Calculations on Sb2TeSe2 (space group R-3m, No. 166) with optB86b-vdW yield a volume per atom of 28.9 Å³ per atom. As measured, Sb2TeSe2 (R3m) has a volume of 28.79 Å³/atom (diffraction). With r²SCAN, we obtain for ZrLa31 (space group Pm-3m, No. 221) a volume per atom of 36.4 Å³ per atom. With r2SCAN+rVV10, we obtain for In5AuSe8 (space group Cmm2, No. 35) (NSP calculation) a volume per atom of 28.0 Å³ per atom. Calculations on Ti5Ge4 (space group Pnma, No. 62) with r²SCAN yield a volume per atom of 16.0 Å³ per atom. With r²SCAN, we obtain for SnAl3In2Sr5 (space group P-6m2, No. 187) a volume per atom of 30.0 Å³ per atom. Calculations on GaPt6Ti (space group P4/mmm, No. 123) with BEEF-vdW yield a volume per atom of 15.6 Å³ per atom. With r²SCAN, we obtain for AlY2Te (space group Cmcm, No. 63) a volume per atom of 27.3 Å³ per atom. With r²SCAN, we obtain for Ga9Zn2La3 (space group Immm, No. 71) a volume per atom of 20.2 Å³ per atom. With r2SCAN+rVV10, we obtain for V4O5F7 (space group P1, No. 1) a volume per atom of 11.8 Å³ per atom. With r²SCAN, we obtain for rhombohedral BiBaO3 a volume per atom of 16.6 Å³ per atom. Measurements on BiBaO3 (R-3) find a volume of 16.52 Å³/atom (diffraction). Calculations on CdK4Cl6 (space group R-3c, No. 167) with r2SCAN+rVV10 yield a volume per atom of 27.8 Å³ per atom. In experiments on CdK4Cl6 (R-3c), the volume is 28.19 Å³/atom (diffraction). With r²SCAN, we obtain for Ru5MgSr18Na6O36 (space group P-3, No. 147) a volume per atom of 14.0 Å³ per atom. Calculations on W2ScCuO8 (space group C2/c, No. 15) with r²SCAN yield a volume per atom of 11.4 Å³ per atom. Calculations on Cu2TlO2 (space group Imma, No. 74) with r²SCAN yield a volume per atom of 15.0 Å³ per atom. As measured, it has a volume of 14.99 Å³/atom (diffraction). Calculations on ZnIn2SnP4 (space group I-42m) with HSE yield a volume per atom of 24.2 Å³ per atom. With r²SCAN, we obtain for Cd2CaP2 (space group P-3m1, No. 164) a volume per atom of 22.4 Å³ per atom. Measurements on it find a volume of 22.28 Å³/atom (diffraction). Calculations on Ta2Ge (space group I4/mcm) with r²SCAN yield a volume per atom of 16.7 Å³ per atom. With r²SCAN, we obtain for Rh7Y3As4 (space group C2/m, No. 12) a volume per atom of 16.8 Å³ per atom. With r²SCAN, we obtain for V16SnZr7O56 (space group R-3, No. 148) a volume per atom of 17.4 Å³ per atom. With r2SCAN+rVV10, we obtain for CuAu-I ordered In0.5Ga0.5As a volume per atom of 25.2 Å³ per atom. With HSEsol, we obtain for Sr3Ga2O6 (space group I4/mmm) a volume per atom of 13.2 Å³ per atom. With r2SCAN+rVV10, we obtain for NbO2F (space group Cc) a volume per atom of 13.8 Å³ per atom. Calculations on CuMg3O4 (space group I4/mcm) with r²SCAN yield a volume per atom of 9.3 Å³ per atom. With optB86b-vdW, we obtain for hexagonal BiK3 (space group P6_3/mmc, No. 194) a volume per atom of 44.0 Å³ per atom. Experimentally, BiK3 (P63/mmc) has a volume of 45.17 Å³/atom (diffraction). Calculations on Sc5Zr4N10 (space group P-1) with r²SCAN yield a volume per atom of 12.2 Å³ per atom. Calculations on Sn2PbIn3RhNi5 (space group Pmm2, No. 25) with r²SCAN yield a volume per atom of 17.7 Å³ per atom. With r²SCAN, we obtain for ZnRu63 (space group Fmm2, No. 42) a volume per atom of 13.5 Å³ per atom. With HSE, we obtain for Al2(SeO4)3 (space group R-3) a volume per atom of 13.2 Å³ per atom. Calculations on orthorhombic InGdO3 with r²SCAN yield a volume per atom of 13.2 Å³ per atom. When InGdO3 (P63cm) is measured, the volume is 14.27 Å³/atom (273 K, diffraction). Calculations on Ru2Mg3O7 (space group C2/m, No. 12) with r²SCAN yield a volume per atom of 11.5 Å³ per atom. Calculations on CuRu47Co16 (space group Cm, No. 8) with r²SCAN yield a volume per atom of 12.8 Å³ per atom. With r2SCAN+rVV10, we obtain for GaCa3As3 (space group Pnma, No. 62) a volume per atom of 24.2 Å³ per atom.